DFT results

When ordered Hf0.125Zr0.125Ti0.75O2 (#1) is calculated with revTPSS (remark: doubtful), the hole effective mass mh* harmonically averaged over directions is 2.989 m_e.
When ordered Ba0.5Ca0.5FCl (#74) is calculated with PBE (remark: doubtful), the hole effective mass mh* harmonically averaged over directions is 1.594 m_e.
When Si2CO6 (#21) is calculated with r2SCAN (remark: doubtful), the hole effective mass mh* harmonically averaged over directions is 2.442 m_e.
When Al2GaF9 (aluminum gallium fluoride) (#164) is calculated with PBEsol (remark: doubtful), the hole effective mass mh* harmonically averaged over directions is 2.295 m_e.
When PbHgTe2 (lead mercury telluride) (#160) is calculated with PBE+D3(BJ) (remark: doubtful: the gap is so narrow that the bands may be inverted), the hole effective mass mh* harmonically averaged over directions is 0.326 m_e.
We ran PBE on Pb2SnSeTe2 (Imm2) (remark: doubtful: the gap is so narrow that the bands may be inverted) and found that its hole effective mass mh* harmonically averaged over directions is 0.089 m_e.
We ran PBE on Cd3Ga2GeO8 (Cm) (remark: doubtful) and found that its hole effective mass mh* harmonically averaged over directions is 3.211 m_e.
When cubic indium zinc sulfide (#227) is calculated with PBE+D3(BJ), the hole effective mass mh* harmonically averaged over directions is 0.917 m_e.
When a sheet of Zr2Se3S3 (Pm) (1 layer) is calculated with PBE+D3(BJ), the hole effective mass mh* harmonically averaged over directions is 0.241 m_e.
When a 2D sheet of TiSn2S6 (titanium tin sulfide) (#12) (1-layer slab) is calculated with LDA, the hole effective mass mh* harmonically averaged over directions is 0.271 m_e.
When a 2D sheet of ScGe2SbS5 (#156) (1-layer slab) is calculated with r2SCAN, the hole effective mass mh* harmonically averaged over directions is 0.437 m_e.
We ran r2SCAN+D3(BJ) on BiSb5Te9 (#8) and found that its hole effective mass mh* harmonically averaged over directions is 0.093 m_e.
We ran PBE+D3(BJ) on a 2D sheet of InTeI (#14) (2L) and found that its hole effective mass mh* harmonically averaged over directions is 0.551 m_e.
When a sheet of Al8Te4Se3S is calculated with GLLB-SC, the hole effective mass mh* harmonically averaged over directions is 0.246 m_e.
We ran PBEsol on La2LuScO6 (lanthanum lutetium scandium oxide) (#156) (remark: doubtful) and found that its hole effective mass mh* harmonically averaged over directions is 2.392 m_e.
When Ag6NbVO8 (silver niobium vanadium oxide) (#5) is calculated with PBE, the hole effective mass mh* harmonically averaged over directions is 1.329 m_e.
When Hg2GeO4 (#70) is calculated with PBE+D3 (remark: doubtful), the hole effective mass mh* harmonically averaged over directions is 1.930 m_e.
As measured, CdTe (F-43m) has a hole mass of 0.72 mₑ (of the heavy hole), a shear modulus of 13.9 GPa (polycrystal), a Young's modulus of 35.9 GPa (ceramic, 298 K, hot pressed), a C11 of 56.2 GPa (zinc blende, 77 K), a C12 of 36.5 GPa (single crystal, 293 K, ultrasonic) and a C44 of 19.9 GPa (cubic, single crystal). We ran PBE on zinc-blende CdTe (F-43m) and found that its hole effective mass mh* harmonically averaged over directions is 0.136 m_e, its Voigt–Reuss–Hill shear modulus is 13.33 GPa, its VRH Young's modulus is 35.53 GPa, its second-order elastic constant C11 is 46.26 GPa, its second-order elastic constant C12 is 29.99 GPa and its second-order elastic constant C44 is 18.56 GPa.
When ordered W0.5Mo0.5O3 (#6) is calculated with rVV10 (remark: doubtful), the hole effective mass mh* harmonically averaged over directions is 1.778 m_e.
We ran LDA on GaB3N3As (#8) (remark: doubtful) and found that its hole effective mass mh* harmonically averaged over directions is 0.391 m_e.
When ordered CsAuBr1.5Cl1.5 (#42) is calculated with LDA, the hole effective mass mh* harmonically averaged over directions is 0.297 m_e.
We ran r2SCAN on Hf2TiSnO8 (hafnium titanium tin oxide) (#3) (remark: doubtful) and found that its hole effective mass mh* harmonically averaged over directions is 4.078 m_e.
When ordered GaTe0.5Se0.5 (#186) is calculated with SCAN, the hole effective mass mh* harmonically averaged over directions is 0.268 m_e.
We ran LAK on Cd12S9TeSe2 (#157) and found that its hole effective mass mh* harmonically averaged over directions is 0.431 m_e.
When ordered In0.25Ga0.75P0.75As0.25 (#1) is calculated with PBEsol, the hole effective mass mh* harmonically averaged over directions is 0.156 m_e.
We ran LDA on As4S3Se3 (Cm) (remark: doubtful) and found that its hole effective mass mh* harmonically averaged over directions is 0.678 m_e.
We ran PBE on YGe2TaO8 (#119) and found that its hole effective mass mh* harmonically averaged over directions is 2.671 m_e.
We ran AM05 on Mg2Zn5CdO8 (P1) and found that its hole effective mass mh* harmonically averaged over directions is 0.705 m_e.
We ran PBEsol on SrMgSe2 (strontium magnesium selenide) (#123) and found that its hole effective mass mh* harmonically averaged over directions is 0.297 m_e, its Voigt–Reuss–Hill shear modulus is 32.13 GPa, its VRH Young's modulus is 79.87 GPa, its second-order elastic constant C11 is 93.19 GPa and its second-order elastic constant C12 is 41.58 GPa.
When La2YLuO6 (lanthanum yttrium lutetium oxide) (#156) is calculated with PBEsol (remark: doubtful), the hole effective mass mh* harmonically averaged over directions is 1.193 m_e.
We ran PBE on Tl3AsSeS2 (#8) and found that its hole effective mass mh* harmonically averaged over directions is 0.717 m_e, its Voigt–Reuss–Hill shear modulus is 4.12 GPa, its VRH Young's modulus is 11.05 GPa, its largest normal-mode wavenumber at the simulation cell's Brillouin-zone center is 334.6 cm^-1, its Poisson's ratio (Voigt–Reuss–Hill average) is 0.341 and its vL (polycrystal) is 1.614 km s⁻¹.
When a 2D sheet of ordered Sn0.25Ge0.75S0.375Se0.625 is calculated with r2SCAN (remark: doubtful: it relaxed to a cell whose proportions differ from the given one's by over 8%), the hole effective mass mh* harmonically averaged over directions is 0.787 m_e.